Simulation summary

compound	space group	case	theory	remark	result	measured
SrSeO4	P21/c	-	vdW-DF2	-	atomic volume 15.6 A^3/atom	volume = 14.52 Å³/atom (diffraction)
ScAu	Pm-3m	-	r2SCANh	-	ΔEf -0.86 eV/atom	formation enthalpy = -152 kJ/mol
KBOC (K3B6O10Cl)	R3m	structure from r2SCAN relaxation	r2SCANh	-	calculated Eg (direct) 6.86 eV	-
eulytine (bismuth orthosilicate)	-	r2SCAN-D4 optimized structure	DFT-r2SCAN	of the electrons alone, at long wavelengths	refractive index 1.99; optical birefringence 0.000	refractive index = 2.05 (at 589 nm)